First-principles data

Formula & Symmetry & System & Functional & Result & measured \\
\hline
AgAt & F-43m & (110) surface, 7.0 Å film & PBEsol & calculated lowest direct bandgap 1.423 eV & - \\
SrIn$_2$SnO$_6$(11$\bar{2}$0) surface & R$\bar{3}$ & film thickness 11.1 Å & PBEsol & calculated lowest direct bandgap 1.920 eV & - \\
LiBeN(001) surface & P2$_1$/c & film thickness 7.1 Å & PBEsol+D3(BJ) & calculated lowest direct bandgap 1.683 eV & - \\
MgCd2ZnS4 & R3m & (11-20) surface, 10.0 Å film & r2SCAN & calculated lowest direct bandgap 2.518 eV & - \\
WMo$_2$S$_6$ & Cm & atomically thin sheet, 4-layer & HSE06+D3(BJ) & calculated lowest direct bandgap 1.392 eV; hole eff. mass (directional harmonic avg.) 0.800 m_0 & - \\
HPbOI & Pnma & - & vdW-DF-C09 & calculated lowest direct bandgap 2.769 eV & - \\
Cs$_2$LaAgI$_6$ & - & thin (10$\bar{1}$0)-oriented layer, thickness ≈ 7 Å & HSE06 & calculated lowest direct bandgap 3.629 eV & - \\
BaMgBiF & P4/nmm & - & HISS+SOC & calculated lowest direct bandgap 1.077 eV & band gap 0.9 eV (LaOAgS-type (1111) tetragonal, powder, diffuse reflectance) \\
CsLiCu$_2$Br$_4$(100) surface & I222 & film thickness 9.8 Å & HISS+SOC & calculated lowest direct bandgap 4.660 eV & - \\
LiTaIrAl & F-43m & - & HSE06 & calculated lowest direct bandgap 2.055 eV; hole eff. mass (directional harmonic avg.) 0.308 m_0 & - \\
In$_2$GaAs$_2$Sb & I$\bar{4}$m2 & - & HSEsol & calculated lowest direct bandgap 0.173 eV & - \\
BaTiS$_4$(001) surface & C2/c & film thickness 11.1 Å & HSE12 & calculated lowest direct bandgap 2.617 eV & - \\
GeTe(110) surface & P4/m & film thickness 13.8 Å & HSE06 & calculated lowest direct bandgap 0.310 eV & - \\
In$_2$SSe$_2$ & C2/m & - & HSE06+D3(BJ) & calculated lowest direct bandgap 2.161 eV & - \\
SrNiF$_6$ & R$\bar{3}$m & - & HSE06 & calculated lowest direct bandgap 4.103 eV & - \\
SrSbS$_2$I(010) surface & P2$_1$/m & film thickness 13.1 Å & r2SCAN & calculated lowest direct bandgap 2.267 eV & - \\
MgPbS$_2$(100) surface & C2/m & film thickness 14.0 Å & r²SCAN+rVV10 & calculated lowest direct bandgap 1.685 eV & - \\
CuInS$_2$ & Pnma & - & PBEsol & calculated lowest direct bandgap 0.205 eV & CuInS2 (chalcopyrite, I-42d): band gap 1.53 eV (300 K) \\
ScInS$_3$ & Cmc2$_1$ & - & HISS & calculated lowest direct bandgap 3.411 eV; hole eff. mass (directional harmonic avg.) 0.782 m_0 & - \\
MgPb$_2$S$_3$(100) surface & Immm & film thickness 7.9 Å & HSE06 & calculated lowest direct bandgap 2.575 eV & - \\
AgP3O8 & C2/m & (110) surface, 4.1 Å film & PBEsol & calculated lowest direct bandgap 3.213 eV & - \\
CsCdAs & - & thin (100)-oriented layer, thickness t ≈ 9 Å (ordered-cell indices) & HISS & calculated lowest direct bandgap 1.226 eV & - \\
In$_3$GaP$_3$Sb(010) surface & Amm2 & film thickness 20.9 Å & HSE06 & calculated lowest direct bandgap 0.725 eV & - \\
Na$_3$LaCl$_6$(11$\bar{2}$0) surface & R$\bar{3}$ & film thickness 7.0 Å & HSE06 & calculated lowest direct bandgap 6.236 eV & - \\
InGa$_3$Al$_2$As$_6$(100) surface & C2 & film thickness 12.1 Å & HSE06 & calculated lowest direct bandgap 1.609 eV & - \\
Pb$_2$SnSe$_3$(100) surface & Cmmm & film thickness 9.1 Å & optB86b-vdW & calculated lowest direct bandgap 0.376 eV & Pb2SnSe3 (alloy, Fm-3m): band gap 0.1 eV (film, doped, 2 K, infrared Landau-level magneto-spectroscopy) \\
AlSiO$_3$(10$\bar{1}$0) surface & P$\bar{3}$1m & film thickness 4.1 Å & HSE06 & calculated lowest direct bandgap 4.392 eV & - \\
Cs3TaO4 & I-42m & (100) surface, 15.3 Å film & HSE12s & calculated lowest direct bandgap 4.062 eV & - \\
Fr2NiCl6 & Fm-3m & (110) surface, 3.6 Å film & HISS+SOC & calculated lowest direct bandgap 2.813 eV & - \\
CdHgTe2 & P21/c & sheet, 2 layers & r²SCAN+D3(BJ) & calculated lowest direct bandgap 1.067 eV & - \\
MgCd$_2$S$_3$(100) surface & Cmc2$_1$ & film thickness 18.4 Å & HSE06 & calculated lowest direct bandgap 3.105 eV & - \\
MgCd$_3$SSe$_3$(010) surface & Cm & film thickness 4.2 Å & PBEsol+D3(BJ) & calculated lowest direct bandgap 2.576 eV & - \\